Compound & Symmetry & Case & Method & Remark & Result & lab value \\
\hline
BaCs$_2$Te$_2$ & No. 72 & - & r2SCAN meta-GGA & - & hole mass (harmonic mean over directions) 1.135 m_e & - \\
HfCaSiGeO$_7$ & No. 1 & - & MACE-MPA-0+D3(BJ) (machine-learned potential) & - & formation energy -3.05 eV per atom & - \\
Sr3MnN3 & P63/m & +0.5% biaxial strain in the (0001) plane & r2SCAN meta-GGA & - & volume 19.3 Å³ per atom & - \\
Pt$_6$IrFe & No. 139 & - & DFT (PBEsol) & - & density of states within about 0.2 eV of the Fermi level 0.899 states/eV per atom; spin polarisation near the Fermi level 9.02 %; largest spin moment on one atom 3.130 μB & - \\
ZnIr$_2$Co & No. 99 & - & DFT-LDA & doubtful & volume 12.6 Å³ per atom & - \\
Al$_3$In$_2$AsP$_4$ & No. 160 & - & r2SCAN meta-GGA & - & density 3.679 g/cm³; mean distance to the nearest neighbour 2.424 Å; lattice constant a 4.014 Å; lattice constant c 49.43 Å; mean distance from the P site to its 4 nearest neighbours 2.451 Å & - \\
SrPdCuGe2 & I-4m2 & - & DFT (PBEsol) & - & density of states within about 0.2 eV of the Fermi level 0.471 states/eV per atom & - \\
SnS$_2$ & No. 14 & - & TPSS & - & computed band gap 2.25 eV & SnS2 (2H polytype, hexagonal layered, P-3m1): band gap = 2.25 eV (single crystal, 300 K, FTIR optical absorption) \\